{"compound": "Rb4PbBr6", "space_group": "R-3c", "method": "r²SCAN+rVV10", "remark": "without LO-TO splitting", "ω_max(Γ) [cm^-1]": 134}
{"compound": "tavorite LiFe(PO4)(OH)", "method": "r²SCAN+U", "remark": "without LO-TO splitting", "ω_max(Γ) [cm^-1]": 3471, "experiment": "highest zone-centre phonon = 3270 cm⁻¹ (powder, FTIR absorption in a KBr pellet)"}
{"compound": "MnSnSb2O8", "space_group": "Cmmm", "method": "r²SCAN+U", "remark": "without LO-TO splitting", "ω_max(Γ) [cm^-1]": 758}
{"compound": "BaMgSe2", "space_group": "Cmcm", "method": "r²SCAN+rVV10", "remark": "has imaginary modes; without LO-TO splitting", "ω_max(Γ) [cm^-1]": 323}
{"compound": "InAsO4", "space_group": "I4_1/amd", "method": "DFT-r2SCAN", "remark": "without LO-TO splitting", "ω_max(Γ) [cm^-1]": 892}
{"compound": "Mg4TiN4", "space_group": "P-1", "method": "DFT-r2SCAN", "remark": "without LO-TO splitting", "ω_max(Γ) [cm^-1]": 788}
{"compound": "MgSiTeO6", "space_group": "P-31c", "method": "DFT-r2SCAN", "remark": "without LO-TO splitting", "ω_max(Γ) [cm^-1]": 833}
{"compound": "LuYO3", "space_group": "Pnma", "method": "DFT-r2SCAN", "remark": "has imaginary modes; without LO-TO splitting", "ω_max(Γ) [cm^-1]": 657}